Computed values

Within r²SCAN, Pb₃SeTe₂ (I4/mmm) is found to have a volume of 33.2 Å³/atom.
Within GGA-PBEsol, FeAl6Ge2 (P-62m) is found to have a density of states within about 0.2 eV of the Fermi level of 0.288 states/eV per atom, a shear modulus (Hill average) of 52.44 GPa, a Young's modulus (Hill average) of 132.6 GPa, an elastic constant C11 of 179.6 GPa, an elastic constant C12 of 69.21 GPa and an elastic constant C13 of 49.91 GPa.
C6H4FNO (P21) was studied in rVV10, where its mean distance from the F site to its first shell of neighbours equals 1.372 Å.
BaAg₂ZnPb (Imm2) was studied in r²SCAN, where its volume equals 25.8 Å³/atom.
CaPtGa₆ (P4/mmm) was studied in HSE, where its computed band gap equals 0.00 eV.
Within HSE06+D3, C8H2F4O4 (C2/m) (at 4.5 GPa) is found to have a lattice constant a of 8.115 Å, a lattice constant b of 9.395 Å, a lattice constant c of 4.650 Å, a density of 2.230 g/cm³, a mean distance to the nearest neighbour of 1.238 Å and a mean distance from the F site to its first shell of neighbours of 1.333 Å.
Within PET-OMAD-S+D3(BJ) (machine-learned potential), C32H30O8S2 (P-1) (at 0.5 GPa) is found to have a volume of 8.9 Å³/atom. In the lab, C32H30O8S2 (P-1) at ambient pressure shows a volume of 9.78 Å³/atom (100 K, diffraction).
Within HSE, CaRuC (P4/nmm) is found to have a lowest optical phonon at the zone centre (negative if imaginary) of 88.76 cm⁻¹.
Within HSEsol, Ca2Ga2O5 (Ima2) is found to have a computed smallest direct gap of 3.854 eV and a median energy of the optical transitions of 10.78 eV.
ZrRuSi (P-62m) was studied in r²SCAN, where its lattice constant a equals 6.681 Å, its lattice constant c equals 3.697 Å, its density equals 7.683 g/cm³, its mean distance to the nearest neighbour equals 2.579 Å, its shortest distance from Zr to its first shell of neighbours equals 2.731 Å and its longest distance from Zr to its first shell of neighbours equals 3.038 Å. Experiment gives it a = 6.684, c = 3.672 Å.
Within HSE12, Fe₆IrAl (R3̄m) is found to have a computed band gap of 0.00 eV.
Within HSE, Au4In (Imma) is found to have a density of states within about 0.2 eV of the Fermi level of 0.257 states/eV per atom.
Within r²SCAN, Hf₃ZrPd₄Ge₄ (Cm) (-1% uniaxial deformation along [100]) is found to have a lattice constant a of 15.06 Å, a lattice constant b of 4.288 Å, a lattice constant c of 7.396 Å, a density of 10.66 g/cm³, a mean distance to the nearest neighbour of 2.609 Å and a shortest distance from Hf to its first shell of neighbours of 2.714 Å.
Hf2CN4 (P-3m1) (+1% biaxial strain in the (0001) plane) was studied in HSE, where its lattice constant a equals 3.556 Å, its lattice constant c equals 7.971 Å, its density equals 8.085 g/cm³, its mean distance to the nearest neighbour equals 1.725 Å, its shortest distance from Hf to its first shell of neighbours equals 2.102 Å and its longest distance from Hf to its first shell of neighbours equals 2.145 Å.
BaSr₃Pt₄Te₄ (C2/m) was studied in MACE-MPA-0 (machine-learned potential), where its volume equals 27.6 Å³/atom.
Within DD-RSH-CAM, Mg₃TeSe₂ (Immm) is found to have a computed smallest direct gap of 1.640 eV and a median energy of the optical transitions of 6.009 eV.
Within HSE, Ga₃B₃As₄Sb₂ (P3m1) (remark: doubtful: it includes the strain energy of another functional's geometry) is found to have a formation energy of 0.08 eV/atom.
Within r²SCAN, TcPdO₄ (P2₁/c) (+3% isotropic strain within the (001) plane) (remark: doubtful: two programs disagree under PBEsol) is found to have an energy relative to the unstrained cell of 13.58 meV/atom.
hexagonal chromium disilicide was studied in r²SCAN, where its lattice constant a equals 4.366 Å, its lattice constant c equals 6.316 Å, its density equals 5.167 g/cm³ and its mean distance to the nearest neighbour equals 2.453 Å. In the lab, it shows a = 4.422 Å and a density of 4910 kg/m³ (C40).
SnZrO₃ (Amm2) was studied in HSE, where its computed band gap equals 2.86 eV.
LiVTe₂ (P6₃/mmc) was studied in MN12-SX (remark: doubtful: the gap is so narrow that the bands may be crossed or inverted), where its computed smallest direct gap equals 0.120 eV.
SbAs₃Te₆ (P2₁/m) was studied in r²SCAN, where its hole mass (harmonic mean over directions) equals 0.340 m_e.
K₂BaMnV₂O₈ (P3̄m1) (-2% isotropic strain within the (112̄0) plane) was studied in MACE-MPA-0 (machine-learned potential), where its volume equals 15.3 Å³/atom. Experiment gives unstrained K2BaMnV2O8 (P-3m1) a volume of 15.02 Å³/atom (293 K, diffraction).
Within HSE, Pd₂Ni (I4/mmm) ((101)-layered antiferromagnetic order) (remark: doubtful: the cells may be in different spin or electronic states, so their differences needn't come from the stated change) is found to have a density of states within about 0.4 eV of the Fermi level of 0.409 states/eV per atom and a largest spin moment on one atom of 1.488 μB.
Within PBEsol+DMFT, Ni₃Se₄ (trinickel tetraselenide) (R3̄m) is found to have a largest lasting moment of a d shell in the paramagnet of 0.068 μB, a largest instantaneous moment of a d shell of 1.085 μB and a mass enhancement of the quasiparticles of 1.216.
Within PBEsol+DMFT, 1T-vanadium ditelluride (+1.5% isotropic strain within the (0001) plane) is found to have a computed band gap of 0.00 eV.
Within HSE, IrPtAg3Al5 (P4mm) is found to have a density of states within about 0.2 eV of the Fermi level of 0.231 states/eV per atom.
Within GGA-PBEsol, Pd₅Mn₂Sb (I4/mmm) (remark: not the ground state) is found to have a net magnetic moment of 1.07 μB/atom.
Hf2ZnAl (Amm2) was studied in MACE-MPA-0 (machine-learned potential), where its volume equals 18.5 Å³/atom.
Within GGA-PBEsol, Fe₅Ir (Cmmm) (2.5 GPa) is found to have a volume of 11.6 Å³/atom.
Ba₂V₂O₅ (P4/mmm) was studied in WC, where its density of states within about 0.2 eV of the Fermi level equals 0.443 states/eV per atom.
Nb₈Mo (I4/mmm) was studied in GFN1-xTB (tight binding), where its shear modulus (Hill average) equals 39.90 GPa, its Young's modulus (Hill average) equals 105.7 GPa, its elastic constant C11 equals 143.3 GPa, its elastic constant C12 equals 77.00 GPa, its elastic constant C13 equals 79.66 GPa and its elastic constant C33 equals 146.5 GPa.